Calculated properties

Ru4GeSi (P-6m2), at 6 GPa by GGA-PBEsol -> D(E) averaged from about 0.2 eV below to about 0.2 eV above E<sub>F</sub> 1.397 states/eV per atom
Ti2TaVSi4 (Pmmm), +0.75% uniaxial strain along [010] by LDA+SOC -> D(E) averaged from about 0.2 eV below to about 0.2 eV above E<sub>F</sub> 0.548 states/eV per atom
fcc cobalt metal, biaxial ε<sub>∥</sub> = -1.2%, (001) plane by GGA-PBEsol -> D(E) averaged from about 0.2 eV below to about 0.2 eV above E<sub>F</sub> 1.135 states/eV per atom, mean carrier speed at the Fermi energy 3.731 10⁵ m/s, spin polarization near the Fermi level -73.92 %, largest on-site spin moment 1.612 μB, energy relative to the unstrained structure 2.682 meV per atom, mean biaxial stress (tension positive) -3.475 GPa; vs expt.: Co (cubic close-packed (fcc), nanocrystalline, Fm-3m): ordered moment 1.8 μB (film, 21.6 nm, for Co, 300 K, SQUID magnetometry)
hexagonal TaNb<sub>2</sub>P<sub>3</sub> (P-6m2) by r²SCAN -> D(E) averaged from about 0.2 eV below to about 0.2 eV above E<sub>F</sub> 0.171 states/eV per atom
LaHg2 (P6/mmm) by r²SCAN -> D(E) averaged from about 0.2 eV below to about 0.2 eV above E<sub>F</sub> 0.740 states/eV per atom, mean carrier speed at the Fermi energy 5.185 10⁵ m/s
tetragonal Fe<sub>3</sub>Co<sub>2</sub>Pd (P4/mmm), in the Fe<sub>3</sub>Co<sub>2</sub>Ni lattice by optB88-vdW -> D(E) averaged from about 0.2 eV below to about 0.2 eV above E<sub>F</sub> 1.046 states/eV per atom, spin polarization near the Fermi level -73.27 %, largest on-site spin moment 2.682 μB
rhombohedral Li<sub>2</sub>Al<sub>4</sub>PtNi (R-3m) by GGA-PBE -> D(E) averaged from about 0.2 eV below to about 0.2 eV above E<sub>F</sub> 0.249 states/eV per atom
monoclinic Au<sub>4</sub>InSb (C2) by GGA-PBE -> D(E) averaged from about 0.2 eV below to about 0.2 eV above E<sub>F</sub> 0.408 states/eV per atom
tetragonal Ta<sub>2</sub>CN (P4/mmm) by revPBE -> D(E) averaged from about 0.2 eV below to about 0.2 eV above E<sub>F</sub> 0.363 states/eV per atom, mean carrier speed at the Fermi energy 9.670 10⁵ m/s
MoReS4, sheet, +3% biaxial strain in its plane by MS2 -> D(E) averaged from about 0.2 eV below to about 0.2 eV above E<sub>F</sub> 0.707 states/eV per atom
L12 Pt<sub>3</sub>Zn (Pm-3m) by r²SCAN -> D(E) averaged from about 0.2 eV below to about 0.2 eV above E<sub>F</sub> 0.839 states/eV per atom, mean carrier speed at the Fermi energy 4.606 10⁵ m/s
cubic Li<sub>2</sub>LaIn (Fm-3m) by GGA-PBEsol -> D(E) averaged from about 0.2 eV below to about 0.2 eV above E<sub>F</sub> 0.291 states/eV per atom, mean carrier speed at the Fermi energy 3.702 10⁵ m/s
trigonal GeTaCSn (P3m1) by SCAN -> D(E) averaged from about 0.2 eV below to about 0.2 eV above E<sub>F</sub> 0.604 states/eV per atom
orthorhombic TaSi<sub>3</sub>C<sub>2</sub>Ge<sub>2</sub> (Cmm2), pressurized to 5 GPa by GGA-PBE -> D(E) averaged from about 0.2 eV below to about 0.2 eV above E<sub>F</sub> 0.333 states/eV per atom
orthorhombic Ca<sub>4</sub>Bi<sub>2</sub>PN (Amm2), in the Sr<sub>4</sub>Bi<sub>2</sub>PN lattice by r²SCAN -> D(E) averaged from about 0.2 eV below to about 0.2 eV above E<sub>F</sub> 0.185 states/eV per atom
trigonal ordered VS<sub>0.5</sub>Se<sub>1.5</sub> (P3m1), in the Mo<sub>2</sub>SSe<sub>3</sub> lattice by vdW-DF-cx -> D(E) averaged from about 0.2 eV below to about 0.2 eV above E<sub>F</sub> 0.471 states/eV per atom, spin polarization near the Fermi level -15.37 %, largest on-site spin moment 0.798 μB